[PBEsol] ZnV2O4 (No. 141): N(E) within ~0.4 eV of E_F = 0.608 states/eV per atom, largest local magnetic moment (spin contribution) = 1.536 μB [lab value: ordered moment = 0.65 μB (for V, 1.8 K, neutron powder diffraction)]
[PBEsol] Na2WO4 (Fd-3m), +2.4% biaxial strain in the (001) plane: cell volume per atom = 14.1 Å^3/atom [lab value: unstrained Na2WO4 (Fd-3m): volume = 13.59 Å³/atom (298 K, diffraction)]
[LDA] AuLi (No. 194), on the lattice of AuSn: N(E) within ~0.2 eV of E_F = 0.283 states/eV per atom, avg. Fermi velocity v_F = 7.899 10⁵ m/s
[PBEsol] CuGaSTe (No. 6): calculated energy band gap = 0.00 eV
[Stillinger-Weber (force field)] Zn7S6Se (No. 44), -1.5% biaxial strain in the (001) plane, other dimensions held: strain energy = 5.775 meV per atom, mean in-plane stress σ_∥ (positive = tensile) = -3.236 GPa
[GLLB-SC] MoO3, sheet: calculated energy band gap = 3.65 eV
[PET-OMAD-S (machine-learned potential)] Sc2GaAl3N6 (P-1): formation energy from the elements = -1.31 eV/atom
[HSE06] Sr3ZnO4 (No. 221): calculated minimum direct energy gap = 1.383 eV